Simulation summary

formula  space group  system  theory  remark  result  expt.
InGaP2  R3m  -  PBEsol  -  CBM effective mass 0.07 m_0  InGaP2 (alloy, F-43m): electron mass = 0.092 m_e (film, optically detected cyclotron resonance)
PdIn  P6/mmm  -  HSE06  -  V/N 20.4 Å³ per atom  -
In₂AlBP₄  Amm2  -  PBEsol  -  calculated band gap 0.28 eV  -
C₄H₉PO₄S  Pc  uniaxial strain ε = +2% along [001]  HSE06+D3(BJ)  -  calculated band gap 5.40 eV  -
NaIn₂Br₃  Immm  -  r2SCAN  -  directionally averaged hole effective mass (harmonic mean) 0.584 m_0  -
MnNiSeS  Pmm2  -  LDA  -  density of electronic states g(E) within roughly 0.2 eV on either side of the Fermi level 0.584 states/eV per atom; ⟨v_F⟩ 2.918 10⁵ m/s  -
antiperovskite Ca₃SnO  -  pressure: 0.5 GPa  r2SCAN  -  lattice parameter a 4.813 Å; mass density 3.796 g/cm3; mean NN distance 2.606 Å; minimum first-shell coordination distance d_min of Sn 3.404 Å; d_max from Sn to its first coordination shell 3.404 Å; (V − V_0)/V_0 -0.820 %  Ca3SnO (antiperovskite, Pm-3m) at ambient pressure: a = 4.834 Å
Ca6Cd2N  Fm-3m  +1% biaxial strain in the (111) plane, other dimensions held  HSE06  -  density of electronic states g(E) within roughly 0.2 eV on either side of the Fermi level 0.576 states/eV per atom; strain energy E_s 1.369 meV/atom; average in-plane stress (tensile positive) 0.741 GPa  -
ordered Cd₀.₅Zn₀.₅S  Amm2  -  HSEsol  -  calculated band gap 0.85 eV  -
Nb₂Mo₅  I4/mmm  uniaxial strain ε = -1.6% along [110]  PBEsol  -  calculated band gap 0.00 eV  -
WCo₆  I4/mmm  -  PET-OMat-S (machine-learned potential)  -  lowest q = 0 optical phonon frequency ν_opt (minus sign if imaginary) 88.51 cm^-1  -
C4H8N3O4As  P1  at 1 GPa  rev-vdW-DF2  doubtful  directionally averaged hole effective mass (harmonic mean) 4.323 m_0  -
Cd3Zn2Se3Te2  Cm  -1.5% uniaxial strain along [100]  r2SCAN  -  strain energy E_s 1.315 meV/atom; σ (uniaxial, tension positive) -0.895 GPa  -
LiAg₄  Immm  -  SevenNet-l3i5 (machine-learned potential)  -  bulk modulus K 72 GPa  -
Pb₃HgSe₄  P4/mmm  -  LDA  -  E_f -0.41 eV/atom  -
CdAl₂SiO₆  R3  -  MACE-MPA-0 (machine-learned potential)  -  E_f -2.51 eV/atom  -